* Na2Au3Cd14 (space group R-3m): PBE formation energy per atom -0.13 eV per atom
* NaSb(BF4)F3 (space group P1, triclinic): PBE formation energy per atom -2.67 eV per atom
* PbAu2Cl4 (space group P4/mmm, tetragonal): HSE06 formation energy per atom -0.66 eV per atom
* K2SnBi (space group Pbcm, orthorhombic): r2SCAN+rVV10 formation energy per atom -0.46 eV per atom
* Mn4Pd9O26 (space group Pnnm): r2SCAN+U formation energy per atom -0.93 eV per atom
* Heusler Ni2MnSn (space group Fm-3m, cubic): r²SCAN formation energy per atom -0.24 eV per atom [observed: formation enthalpy = -118.8 kJ/mol (298 K, direct reaction calorimetry)]
* Rh8Zn5Te5 (space group I4/m, tetragonal): r²SCAN formation energy per atom -0.19 eV per atom
* Rb3Ag3P2 (space group R-3m, rhombohedral): r²SCAN formation energy per atom -0.40 eV per atom
* La2Re2O7 (space group Fd-3m, cubic): r²SCAN formation energy per atom -2.57 eV per atom
* YbPt2 (space group P6/mmm, hexagonal): r²SCAN formation energy per atom -0.98 eV per atom
* Ca2Co2GeC (space group Immm): r²SCAN formation energy per atom -0.29 eV per atom
* Zr5Bi3 (space group P63/mcm): PBE formation energy per atom -0.32 eV per atom
* KCrBr3 (space group P-1): r2SCAN+rVV10 formation energy per atom -1.36 eV per atom
* LaEu2Be2Si4 (space group Amm2): r²SCAN formation energy per atom -0.61 eV per atom
* barium borate (BaB2O4) (space group P212121, orthorhombic): r²SCAN formation energy per atom -2.83 eV per atom
* AcBi2O4I (space group Pmmn): r2SCAN+rVV10 formation energy per atom -1.99 eV per atom
* RbCuHfTe3 (space group Cmcm, orthorhombic): r2SCAN+rVV10 formation energy per atom -0.91 eV per atom
* potassium octahydrotriborate (KB3H8) (space group Cmcm, orthorhombic): r²SCAN formation energy per atom -0.26 eV per atom
* Ir3Ge4Si3 (space group Im-3m): PBE formation energy per atom -0.30 eV per atom
* HgIrTe2Cl (space group Pc, monoclinic): r2SCAN+rVV10 formation energy per atom -0.47 eV per atom
* MnHPO4 (space group Cc, monoclinic): r2SCAN+U formation energy per atom -2.17 eV per atom
* NiCoO(CN2) (space group Pmn21, orthorhombic): r²SCAN formation energy per atom -0.29 eV per atom
* RbLi4Ca2Sb3 (space group R-3m, rhombohedral): r²SCAN formation energy per atom -0.90 eV per atom
* UOsSi (space group P63/mmc): r²SCAN formation energy per atom -0.49 eV per atom